Simulation summary

Calculations on a neutral zirconium-on-tellurium antisite defect in a sheet of zirconium monotelluride (ZrTe) (36-atom host supercell) with r2SCAN+D3(BJ)-ATM yield a maximum local spin moment of 0.158 Bohr magnetons.

Calculations on the (11-20) surface of PdNiF6 in R-3 (9.8 Å film) with HISS yield a maximum local spin moment of 1.805 Bohr magnetons.

Calculations on nickel oxide (NiO) in I4/mmm, no. 139 with LDA+U yield a maximum local spin moment of 1.778 Bohr magnetons. Experiment gives NiO (rocksalt (cubic), antiferromagnetic, Fm-3m) an ordered moment of 1.77 μB (for Ni).

Calculations on a (001)-oriented surface of gadolinium(III) telluride (Gd2Te3) in Pnma, no. 62 (slab thickness = 11.6 Å) with PBEsol yield a maximum local spin moment of 6.956 Bohr magnetons.

Calculations on Rb4IrO4 in C2/m, no. 12 with r2SCAN yield a maximum local spin moment of 1.360 Bohr magnetons.

Calculations on Zr2MoO6 in C2/m, no. 12 with r2SCAN+rVV10 yield a maximum local spin moment of 1.772 Bohr magnetons.

Calculations on a (110)-oriented surface of MoMnAs in F-43m, no. 216 (slab thickness = 5.9 Å) with PBEsol+SOC (remark: doubtful) yield a maximum local spin moment of 2.203 Bohr magnetons and a maximum absolute local orbital moment of 0.020 Bohr magnetons.

Calculations on a (001) film of Sr2Sn (about 10 Å thick, with Eu for the outermost Sr) with HISS yield a maximum local spin moment of 7.020 Bohr magnetons.

With HLE17, we obtain for K2MnCl6 in Fm-3m a maximum local spin moment of 3.418 Bohr magnetons.

Calculations on CsLiFeS2 in Cmme, no. 67 with PBEsol yield a maximum local spin moment of 3.191 Bohr magnetons.

With PBEsol+SOC, we obtain for BaLa2RuO6 in R-3, no. 148 a maximum local spin moment of 1.430 Bohr magnetons and a maximum absolute local orbital moment of 0.030 Bohr magnetons.

With PBEsol, we obtain for a (111)-oriented surface of Rb2RuI6 in Fm-3m, no. 225 (slab thickness = 6.4 Å) a maximum local spin moment of 1.325 Bohr magnetons.

Calculations on a (110)-oriented surface of Rb2AgNiF6 in Fm-3m, no. 225 (slab thickness = 5.9 Å) with r2SCAN yield a maximum local spin moment of 0.929 Bohr magnetons.

Calculations on a bismuth dopant on a silver site in alpha-silver gallium oxide (substituted fraction x = 1/13) with r2SCAN (remark: doubtful: two programs disagree under PBEsol) yield a maximum local spin moment of 0.246 Bohr magnetons.

Calculations on CuCoGaO4 in Imma with HISS (remark: not the ground state) yield a maximum local spin moment of 2.625 Bohr magnetons.

With HSE06, we obtain for an antimony dopant on a magnesium site (site 1 of 2) in magnesium pyrosulfate (MgS2O7) in P-1, no. 2 (25% Sb doping) (remark: doubtful) a maximum local spin moment of 0.329 Bohr magnetons.

With HSE06, we obtain for the (001) surface of CuMoO4-III in P-1 (17.4 Å film) (remark: not the ground state; doubtful: two programs disagree under PBEsol) a maximum local spin moment of 0.778 Bohr magnetons.

With HSE06, we obtain for Ba4Ag4ZnCoO4Se4 in Cmmm, no. 65 a maximum local spin moment of 2.638 Bohr magnetons.

With HLE16, we obtain for VFeF6 in R-3 a maximum local spin moment of 4.124 Bohr magnetons.

Calculations on a (010)-oriented surface of CaCoTeO5 in C2/c, no. 15 (slab thickness = 9.2 Å) with HSE06 yield a maximum local spin moment of 2.598 Bohr magnetons.

With PBEsol, we obtain for the (001) surface of MoCr in Fd-3m (12.0 Å film) (remark: doubtful) a maximum local spin moment of 2.498 Bohr magnetons.

Calculations on a freestanding sheet of WV3Se8 with HSE12s yield a maximum local spin moment of 1.551 Bohr magnetons.

Calculations on K2MnCl4Br2 in I4/mmm, no. 139 with PBEsol yield a maximum local spin moment of 2.820 Bohr magnetons.

With r2SCAN+rVV10, we obtain for a (100)-oriented surface of Ba2CrO3F in P4/nmm, no. 129 (slab thickness = 3.9 Å) a maximum local spin moment of 2.389 Bohr magnetons.